Computed values

Mg₂GeS₄ in Imma, no. 74; G0W0 with spin-orbit coupling; computed band gap: 1.66 eV
YNb3O6 in P-62m; HSE; computed band gap: 1.92 eV
Th3P4-type Ti₃N₄ in I-43d, no. 220; HSE; computed band gap: 1.04 eV [measured: Ti3N4 (phase not stated): optical gap 0.93 eV]
Li₂Pd₂H₃ in P4/mmm, no. 123; GGA-PBEsol; computed band gap: 0.00 eV
RbPrO₂ in R-3m, no. 166; HSE (remark: 4f levels left out); computed band gap: 4.80 eV
NdAsSe in Pnma, no. 62; r²SCAN (remark: 4f levels left out); computed band gap: 0.37 eV
KAu in Cmcm, no. 63; r²SCAN; computed band gap: 0.30 eV
K₆LiCoTa₄O₁₂F₆ in P-3m1, no. 164; HSE; computed band gap: 4.17 eV
SrGe₂O₅ in Cmce, no. 64; HSE; computed band gap: 4.12 eV
β-VO(PO4) in Pnma; HSE; computed band gap: 3.42 eV
half-Heusler LiCdAs in F-43m; r²SCAN; computed band gap: 0.44 eV
Cs₃TaTe₄ in Pnma, no. 62, nonmagnetic calculation; r2SCAN+rVV10; computed band gap: 1.94 eV
Mg₃In₂GaAs₃Se₃ in Pmm2, no. 25; HSE; computed band gap: 1.30 eV
Ge₃N₄ in R-3m, no. 166; HSE06+D3; computed band gap: 3.84 eV
BiMgCdAlTe₂ in P6₃mc, no. 186; HSE; computed band gap: 1.02 eV
AgAl₃As₂Se₂ in P-4m2, no. 115; evGW0; computed band gap: 2.56 eV
Mo2Se3S in P-6m2; r2SCAN+rVV10; computed band gap: 0.44 eV
PtSnO₄ in P2₁2₁2, no. 18; r²SCAN; computed band gap: 1.12 eV
SrGa₂TiN₄ in P3₁21, no. 152; HSE; computed band gap: 3.38 eV
WMoS₄ in P-6m2, no. 187; HSE; computed band gap: 1.34 eV [measured: WMoS4 (alloy, P63/mmc): band gap 1.4 eV (photoluminescence at ambient conditions)]
Li₂GeO₃ in C2/m, no. 12; r²SCAN; computed band gap: 5.29 eV [measured: Li2GeO3 (Cmc21): optical gap 6.0 eV]
SrSb₂ in P2₁/m, no. 11; vdW-DF-cx; computed band gap: 0.00 eV
CsRbIn₂O₃ in P2₁3, no. 198; r²SCAN; computed band gap: 3.02 eV
NaScTi₁₅O₃₂ in Pmm2, no. 25; B3LYP; computed band gap: 4.81 eV
ThAsH in P-6m2, no. 187; r²SCAN; computed band gap: 0.68 eV
In3S2 in C2/m; HSE; computed band gap: 1.03 eV
Mg4CdS5 in R-3m; HSE; computed band gap: 2.94 eV
NbO₂I in Ama2, no. 40; DD-r2SCANH with spin-orbit coupling; computed band gap: 1.88 eV
Ba₄IrIn in C2/c, no. 15; r²SCAN; computed band gap: 0.00 eV
As2O2S in Pc; HSE; computed band gap: 3.27 eV
c-BN; TASK; computed band gap: 5.45 eV [measured: band gap 6.4 eV (cubic)]
Be₄Zn₃B₁₂ in Pm-3n, no. 223; r²SCAN; computed band gap: 0.00 eV